{"compound": "Be₄P₆N₁₂Te(2 1 1) surface", "space_group": "I4̄3m, #217", "method": "r2SCAN", "remark": "may be polar", "γ_surf [J/m2]": 2.04}
{"compound": "Rb2MoO4", "space_group": "Pnma", "method": "r2SCAN", "self-trapping energy of the electron polaron [eV]": 1.07, "energy of the self-trapped electron level below the conduction band edge [eV]": 2.39, "Mo-centered electron polaron level depth [eV]": 2.39}
{"compound": "GaAs with 10^20.7 cadmium dopant atoms per cubic centimetre, synthesized at 1000 °C with the anion share set to 0.82", "method": "HSE (33% exact exchange) with charged-cell correction", "E_A − E_V [eV]": 0.0342}
{"compound": "IrCu₈", "space_group": "I4/mmm, #139", "method": "r2SCAN", "mass density [g/cc]": 10.93, "energy above the convex hull of competing phases [meV atom⁻¹]": 43, "E_coh [eV/atom]": 4.21, "Fermi-level density of states [per eV per atom]": 0.41}
{"compound": "TbBS₃", "space_group": "Pna2₁, #33", "lab value": "volume = 19.09 Å³/atom (298 K, diffraction)", "method": "r2SCAN", "cell volume per atom [Å^3/atom]": 19.3}
{"compound": "boron nitride (BN)", "space_group": "P3₁12, #151", "lab value": "BN (hexagonal, P63/mmc): formation enthalpy = -59.97 kcal/mol (298 K, fluorine combustion calorimetry)", "method": "r²SCAN+D4", "ΔE_f [eV/atom]": -1.40}
{"compound": "BaAu", "space_group": "Pnma, #62", "lab value": "volume = 32.83 Å³/atom (diffraction)", "method": "PBE", "cell volume per atom [Å^3/atom]": 34.2}
{"compound": "ThPt₅", "space_group": "P6/mmm, #191", "method": "r²SCAN+rVV10", "ΔE_f [eV/atom]": -0.84}
{"compound": "NaAs₄O₆I(0001) surface", "space_group": "P6/mmm, #191", "method": "band alignment in G0W0 (on r²SCAN's bands)", "G0W0 ionization potential of the most stable surface [eV]": 7.23, "E_vac − E_CBM (G_0W_0) [eV]": 2.72}
{"compound": "B2 ScAg", "space_group": "Pm3̄m, #221", "lab value": "volume = 19.86 Å³/atom (diffraction)", "method": "PBE", "cell volume per atom [Å^3/atom]": 20.3}
{"compound": "LaIn₃(2 1 1) surface", "space_group": "Pm3̄m, #221", "method": "r²SCAN+rVV10", "work function [eV]": 3.63}
{"compound": "CaLa₂S₃F₂", "space_group": "R3̄m, #166", "method": "r2SCAN", "magnetization M [Bohr magnetons per atom]": 0.00}
{"compound": "ThNi₂B₂C", "space_group": "I4/mmm, #139", "method": "r2SCAN", "magnetization M [Bohr magnetons per atom]": 0.00}
{"compound": "KPd₂Ag", "space_group": "R3̄m, #166", "method": "r2SCAN", "ΔE_f [eV/atom]": -0.05}
{"compound": "pre-perovskite lead titanate", "lab value": "PbTiO3 (macedonite, P4mm): formation enthalpy = -1198.7 kJ/mol (298.15 K)", "method": "r2SCAN", "ΔE_f [eV/atom]": -2.54}
{"compound": "chalcopyrite zinc silicon phosphide(1 1 0) surface", "space_group": "I4̄2d, #122", "method": "r²SCAN+rVV10", "ionization energy (IE) calculated with a semilocal XC functional [eV]": 5.65, "semi-local DFT electron affinity (EA) [eV]": 4.12}